PBE+U predicts that K2Nb4V2O13 (C2/m, #12) has a formation energy of -2.81 eV per atom.
In experiments on PbO (P4/nmm), the volume is 19.65 Å³/atom (30 K, diffraction). PBE+D3(BJ) predicts that plumbous oxide (Pmn21, #31) has a volume of 18.9 Å³ per atom.
HSE gives delafossite InCuO2 (pressure: 1.5 GPa) a calculated smallest direct gap of 2.668 eV.
GGA-PBEsol predicts that Na2KAlF6 (Fm-3m, #225) has a formation energy of -3.01 eV per atom.
GGA-PBE predicts that ordered Ba0.5Sr0.5Hf0.5Ti0.5O3 (P4/nmm, #129) ((001) plane strained biaxially by -2.25%) has a volume of 13.2 Å³ per atom.
MACE-MPA-0 (machine-learned potential) gives TiTaWVC2 (Pm) (+2.25% uniaxial strain along [100]) an energy relative to the unstrained cell of 5.601 meV/atom and a uniaxial stress, positive in tension of 6.426 GPa.
MACE-MPA-0 (machine-learned potential) predicts that Ta3Ru2Rh2Co5 (Pmm2, #25) has a volume of 13.4 Å³ per atom.
GGA-PBEsol gives Ta4CrC5 (R-3m, #166) ((10-10) plane strained biaxially by -1.5%) (remark: doubtful) a density of states within about 0.2 eV of the Fermi level of 0.367 states/eV per atom, a largest spin moment on one atom of 1.643 μB and an energy relative to the unstrained cell of 9.907 meV/atom.
PET-MAD-S 1.6 (machine-learned potential) gives NaLaSn2O6 (Fm-3m, #225) (pressure: 12 GPa) a volume of 12.3 Å³ per atom.
GGA-PBE predicts that a two-dimensional (2D) nanosheet of rhodium(IV) oxide (-1% equibiaxial in-plane strain) (remark: without LO-TO splitting) has a highest zone-center phonon frequency of 541 cm⁻¹.
PET-OMAD-S (machine-learned potential) gives ordered Cd0.5Zn0.5S (R3m, #160) ((0001) plane strained biaxially by -3%) a volume of 21.1 Å³ per atom.
GGA-PBE gives ordered Sc0.5In0.25Al0.25N (R-3m, #166) a mean electron effective mass of 0.53 electron masses.
MACE-MPA-0 (machine-learned potential) gives LaScAl2O6 (Imm2) (remark: without LO-TO splitting) a highest zone-center phonon frequency of 726 cm⁻¹.
MACE-MPA-0 (machine-learned potential) predicts that ordered Mg0.5Hg0.5Al2O4 (F-43m, #216) (remark: without LO-TO splitting) has a highest zone-center phonon frequency of 806 cm⁻¹.
MACE-MPA-0 (machine-learned potential) gives ordered PbSnSe0.5Te1.5 (Pmmm, #47) (remark: without LO-TO splitting) a highest zone-center phonon frequency of 124 cm⁻¹.
PBE+D3 gives ordered Cd0.5Hg0.5I2 (P-4m2, #115) a mean electron effective mass of 0.25 electron masses.
GGA-PBEsol gives GeSiO4 (C2221) (+1% uniaxial strain along [001]) a volume of 14.6 Å³ per atom.
MACE-MPA-0 (machine-learned potential) predicts that BaTiIr6Si4 (P6/mmm) has a volume of 16.5 Å³ per atom.
GGA-PBE predicts that Co3Au (Pm-3m, #221) (under uniaxial strain of +4.5% in the [111] direction, other dimensions fixed) has a density of states within about 0.2 eV of the Fermi level of 1.049 states/eV per atom, a mean Fermi velocity of 3.230 10⁵ m/s, a spin polarisation near the Fermi level of -73.63 % and a largest spin moment on one atom of 1.797 μB.
GGA-PBEsol gives ordered NaBr0.75Cl0.25 (Pm-3m, #221) (pressure: 1.5 GPa) a lowest optical phonon at the zone centre (negative if imaginary) of 52.83 cm⁻¹, a mean electronic relative permittivity of 2.905, a long-wavelength refractive index (mean over directions) of 1.704 and a birefringence (extraordinary less ordinary index) of 0.000.
GW (G0W0@PBEsol) gives InGaAl2N4 (P-42m) (at 7.5 GPa) a calculated band gap of 3.02 eV.
Measurements on unstrained CdS (P63mc) find a bulk modulus of 59 GPa. AM05 predicts that cadmium monosulfide (P63mc, #186) (fixed CdSe cell) has a bulk modulus of 28 GPa.
LDA gives PbSn2O3 (P4/nmm, #129) (-1.5% uniaxial strain parallel to [001]) a volume of 17.3 Å³ per atom.
AM05 gives AuGaSeTe (R3m, #160) a density of states within about 0.2 eV of the Fermi level of 0.178 states/eV per atom and a mean Fermi velocity of 3.443 10⁵ m/s.